{"formula": "orthorhombic copper zinc tin sulphide", "sg": "Aem2", "xc": "DFT (r2SCAN)", "enthalpy of formation [eV/atom]": -0.50, "experimental value": "Cu2ZnSnS4 (I-4): formation enthalpy = -467.6 kJ/mol"}